| Formula | Space group | Theory | Remark | Cell volume per atom [Å3/atom] | experiment |
|---|---|---|---|---|---|
| Al₆GdY₂Zn₆ | Fmmm | DFT (PBEsol) | - | 17.9 | - |
| PtS₂ | R3̄m | rev-vdW-DF2 | - | 19.0 | PtS2 (P-3m1): volume 18.26 Å³/atom (diffraction) |
| La₂N₂Pt | Fmmm | SevenNet-l3i5 (machine-learned potential) | - | 18.3 | - |
| LaPt₂Sc | P4/mmm | DFT (PBEsol) | - | 20.0 | - |
| C₇Cr₈P | C2 | DFT (PBEsol) | - | 8.3 | - |
| CdHg₂Se₂Te₃Zn₂ | Cm | PET-OMAD-S (machine-learned potential) | - | 29.4 | - |
| GaGePt | F4̄3m | DFT (PBEsol) | - | 17.6 | - |
| F₈Lu₂Sr | C2/m | HSE06 hybrid DFT | - | 13.0 | - |
| Y8Co3IrPd2 | Pm | HSE06 hybrid DFT | - | 21.9 | - |
| AgO₆V₂ | P1̄ | DFT (PBEsol) | - | 13.4 | - |
| Ga₂PoSe₄ | I4/m | PET-MAD-S 1.6 (machine-learned potential) | - | 27.3 | - |
| ScNaNb2O7 | C2 | r2SCAN meta-GGA | - | 14.6 | - |
| As₂Pd₄Sc | P4₂/mnm | PET-OMAD-S (machine-learned potential) | - | 16.3 | - |
| In₃La₂SSe₅Y | P1 | DFT (PBEsol) | - | 28.8 | - |
| O₆SrW₂ | C2/m | DFT-LDA | - | 13.5 | - |
| BGa₇In₂N₁₀ | P1 | DFT (PBEsol) | doubtful: it relaxed to a cell whose proportions differ from the given one's by over 8% | 11.4 | - |
| Mo₈Ti | C2/m | DFT (PBEsol) | - | 15.3 | - |
| Ru₄Si₃Ti | Pmmm | LAK | - | 13.2 | - |
| Au₄ScSr₂YZn₄ | C2/m | SevenNet-l3i5 (machine-learned potential) | - | 22.9 | - |
| MgPd₄ScSn₂ | R3̄m | DFT (PBEsol) | - | 16.8 | - |
| AgBaCuO₂ | C2/c | r2SCAN meta-GGA | - | 17.5 | - |
| Co₄RuZr | F4̄3m | MACE-MPA-0 (machine-learned potential) | - | 13.0 | - |
| Ca3Bi3As2PSeS2 | P1 | DFT (PBEsol) | - | 25.1 | - |
| VFe2Pt3 | P4/mmm | DFT (PBEsol) | - | 13.5 | - |
| Fe3Pd3PtNi2 | Cm | EAM (force field) | - | 12.9 | - |
| CGeSi₉Sn₃ | Cm | r2SCAN meta-GGA | - | 21.1 | - |
| BiCs₂I₆In | R3 | DFT (PBEsol) | - | 47.0 | - |
| CSnTi₂ | C2/m | DFT (PBEsol) | - | 14.7 | - |
| CuHgIS | Pna2₁ | r2SCAN meta-GGA | - | 26.5 | volume 26.11 Å³/atom (diffraction) |
| SrCaWO5 | P1 | mBEEF | - | 16.7 | - |
| IrMn₂PtSn₂ | P4̄m2 | r2SCAN meta-GGA | - | 19.7 | - |
| Li3Nb2VCo3Al3 | Cc | r2SCAN meta-GGA | - | 12.9 | - |